Simulation summary

NbFe2In in Fm-3m by PET-OMat-S (machine-learned potential) -> enthalpy of formation 0.04 eV atom⁻¹
LaCdGa2Al4 in P4/mmm by WC -> computed band gap 0.00 eV
Cr2AlC in R3m, (11-20)-oriented surface, 8.4 Å thick layer by PET-OMat-S (machine-learned potential) -> surface energy 2.63 J/m2
Sr2CuO2Cl in R-3m by r2SCAN -> computed largest energy gap near the Fermi level 2.862 eV, computed energy separation between the highest filled and lowest empty states 2.862 eV
Mg2MnSe3 in Imm2, (100)-oriented surface, 4.2 Å thick layer by LDA (remark: not the ground state) -> ionization potential 5.73 eV
ZnCdSnGeAs4 in P1 by vdW-DF-cx (remark: doubtful: it includes the strain energy of another functional's geometry) -> mixing enthalpy with respect to P1 ZnCdGe2As4 and P1 ZnCdSn2As4 5.770 meV per atom
Cd3ZnTe4 in Pmc2_1 by r2SCAN -> a 4.540 Å, cell length b 15.80 Å, c-axis lattice parameter 7.471 Å
MnSe in R-3m, neutral vacancy on the Se sublattice (VSe) (site 1 of 2), supercell of 24 atoms by PBEsol (remark: not the ground state; doubtful: the average over energy may be far from the value at the Fermi level itself, and can even change the other way) -> electronic DOS in a window of about ±0.4 eV centered on the Fermi energy 0.798 states/eV per atom
ZrHf2S6 in P-31m by rMS-RPBEl (remark: doubtful: it includes the strain energy of another functional's geometry) -> enthalpy of formation -1.50 eV atom⁻¹
InAl2P3 in R3, neutral vacancy on the P sublattice (VP) (site 3 of 4), supercell of 48 atoms by r2SCAN -> total spin moment per cell 1 Bohr magnetons, largest local spin magnetic moment μ_spin 0.081 Bohr magnetons
RhAl3 in P6_3/mmc, (0001)-oriented surface, 15.5 Å thick layer by rev-vdW-DF2 -> electronic DOS in a window of about ±0.2 eV centered on the Fermi energy 0.477 states/eV per atom
Ru2Ag3AuO10 in Pmm2 by r2SCAN+D3(BJ) -> electronic DOS in a window of about ±0.4 eV centered on the Fermi energy 0.264 states/eV per atom, electron spin polarization in an energy window around EF -15.54 %, largest local spin magnetic moment μ_spin 0.162 Bohr magnetons, mixing enthalpy with respect to I4mm RuAg2O5 and I4mm RuAu2O5 -30.31 meV per atom
Ga4Al3As7 in P1, Sn on the Al site (SnAl) (site 2 of 2), 1 out of 6 by r2SCAN (remark: doubtful) -> energy of substitution 2.09 eV
Ta4NiPt3Si4 in P-43m by r2SCAN -> enthalpy of formation -0.39 eV atom⁻¹
MgAuZn2 in I-4m2, (100)-oriented surface, 6.1 Å thick layer by HSEsol+SOC (remark: doubtful) -> WF 4.10 eV
Fe2Co3Ni2 in C2/m, (100)-oriented surface, 7.7 Å thick layer by HSE06 -> net magnetization 1.96 μB/atom
Ti3SiO8 in Cm by r2SCAN -> a 11.94 Å, cell length b 3.653 Å, c-axis lattice parameter 6.414 Å
Mn5FeCo6 in Cmmm, (010) surface, 11.9 Å film by PET-OMat-S (machine-learned potential) -> surface energy 2.40 J/m2
Sc2Te3 in C2/m, (010)-oriented surface, 18.2 Å thick layer by HSEsol (remark: doubtful: it includes the strain energy of another functional's geometry) -> surface energy 0.40 J/m2
Pd2AgSb in Fm-3m, (110)-oriented surface, 4.6 Å thick layer by PBEsol -> surface energy 0.91 J/m2
Sc8C2O in C2/m, (110)-oriented surface, 11.2 Å thick layer by r2SCAN -> surface energy 1.46 J/m2
HfZr2Ag, slab model of the (110) surface, slab thickness of about 9 Å by HSE06 -> computed band gap 0.00 eV
TiNbO4 in I4_1md, (110)-oriented surface, 7.1 Å thick layer by PBEsol+DMFT -> highest long-lived on-site d-electron moment in the paramagnetic (PM) phase 0.260 Bohr magnetons, largest instantaneous d-shell magnetic moment 1.442 Bohr magnetons, quasiparticle mass renormalisation 1.194
KAgCdS2 in P2/c, neutral Ag on the Cd site (AgCd), supercell of 30 atoms by DD-r2SCANH -> computed largest energy gap near the Fermi level 1.992 eV, computed energy separation between the highest filled and lowest empty states 1.344 eV, total spin moment per cell 1 Bohr magnetons, largest local spin magnetic moment μ_spin 0.208 Bohr magnetons; vs measured: undoped KAgCdS2 (alloy, P-3m1): band gap 1.92 eV (diffuse reflectance)